Simulation summary

Co2B in I4/mcm (at 8 GPa) was studied in PET-OMat-S (machine-learned potential), where its cell volume per atom equals 8 Å^3/atom. Experimentally, Co2B (I4/mcm) at ambient pressure has a volume of 8.85 Å³/atom (diffraction).

Within HSE06+BSE, HfGeO₄ in I4₁/a (ε_[100] = +2.4%, uniaxial) is found to have an E_b^exc of the direct-exciton ground state of 0.416 eV, a lowest dipole-allowed exciton energy of 5.673 eV and a refractive index n at 589 nm with electron-hole interaction of 2.116.

Ge₃La₂S₆ in R3m was studied in rVV10, where its calculated VBM–CBM gap equals 0.0 eV.

Within rVV10, InLa₂SbTe₆ in Cm is found to have a formation energy of -0.8 eV per atom.

Within PET-OMAD-S (machine-learned potential), CaSn₂S₃ (calcium tin sulfide) in I4/mmm is found to have a lowest zone-center optical phonon frequency (negative if imaginary) of 48.04 cm⁻¹.

Within GGA-PBEsol, NaGeP in R3m is found to have an average electron effective mass of 0.27 mₑ.

Within r²SCAN, LiSc₂NbO₆ (lithium scandium niobium oxide) in R3 (remark: without LO-TO splitting) is found to have a top zone-centre optical mode of 733 cm⁻¹.

Within DFT-LDA, MnRuAuAl intermetallic in F4̄3m is found to have a total magnetic moment per atom of 1.0 μB per atom.

ordered Ga₀.₂₅Al₀.₇₅P₀.₇₅Sb₀.₂₅ in Cm (pressure: 1 GPa) was studied in HSE, where its calculated VBM–CBM gap equals 1.1 eV.

Within OFR2, ScMoFe₄ intermetallic in F4̄3m (remark: doubtful) is found to have a calculated VBM–CBM gap of 0.0 eV.

Within GGA-PBEsol, ordered Ba₀.₅Sr₁.₅MgP₂ in Cm is found to have an incompressibility of 45 GPa.

Within AM05, TiCo₂Si (titanium cobalt silicide) in Fm3̄m (remark: without LO-TO splitting) is found to have a top zone-centre optical mode of 334 cm⁻¹.

ordered W₀.₅Mo₀.₅S₁.₅Se₀.₅ in P3m1 (pressure: 2 GPa) was studied in GFN1-xTB (tight binding) (remark: doubtful: it relaxed to a cell whose proportions differ from the given one's by over 8%), where its cell volume per atom equals 17 Å^3/atom.

Within r²SCAN, TaMnIr₂ intermetallic in P4/mmm (remark: doubtful: it relaxed to a cell whose proportions differ from the given one's by over 8%) is found to have a density of electronic states g(E) within roughly 0.4 eV on either side of the Fermi level of 0.578 states/eV per atom, a spin polarization P close to the Fermi level of -19.57 % and a largest single-site spin moment (m_max) of 3.681 Bohr magnetons.

gamma-GaSe in R3m (ε_[11̄00] = -2%, uniaxial) was studied in SevenNet-l3i5+D3(BJ) (machine-learned potential) (remark: without LO-TO splitting), where its top zone-centre optical mode equals 288 cm⁻¹. As measured, unstrained GaSe (γ, R3m) has a highest zone-centre phonon of 307.4 cm⁻¹ (single crystal, 298 K, A1 mode, Raman scattering).

Within GGA-PBEsol, alpha-AuTi is found to have a formation energy of -0.5 eV per atom.